Simulation summary

r²SCAN+rVV10 predicts that BiSb2S5 (C2/m) has an atomic volume of 26.0 Å^3/atom.

r²SCAN+rVV10 predicts that In2V2Te5 (P3m1) has an atomic volume of 29.1 Å^3/atom.

r2SCAN gives GeO2 (I4/m) an ε_∞ (r2SCAN) of 3.35. In the lab, GeO2 (P42/mnm) shows an electronic permittivity of 4.4 (along c).

r²SCAN+rVV10 gives SnIrS4 (P2/m) a calculated density of 5.85 g/cm³, an energy above the convex hull of competing phases of 96 meV atom⁻¹ and a cohesive energy per atom of 4.32 eV/atom.

r²SCAN+rVV10 predicts that WFeBi2 (C2/m) has a formation energy per atom of 0.09 eV/atom.

r²SCAN+DMFT at 600 K with a fixed double counting, paramagnetic gives Sr9Ni2Pd19 (P-3m1) (double counting: fixed, bands: r2scan, kelvin: 600) a DMFT-calculated electronic gap of the paramagnet of 0.0 eV, a DMFT long-time local moment along one axis in the paramagnetic state, maximum over sites of 0.78 Bohr magnetons and a highest DMFT-calculated instantaneous local moment along the quantization axis of 1.03 Bohr magnetons.

r2SCAN gives Y2Si (Pnma) (no spin) a formation energy per atom of -0.59 eV/atom.

r2SCAN gives the (01-12) facet of KBiScOsO6 (R3) (remark: perhaps lowered by a distortion) a surface energy of 0.98 J m-2.

r2SCAN predicts that MgNi3P2 (Pmmn) has a net magnetic moment μ of 0.00 μ_B/atom.

r2SCAN gives NbOF (R-3) a formation energy per atom of -2.77 eV/atom.

r²SCAN+rVV10 gives MgSnO (I4/mmm) a formation energy per atom of -1.75 eV/atom.

r2SCAN gives NaRuO3 (R-3) a formation energy per atom of -1.41 eV/atom.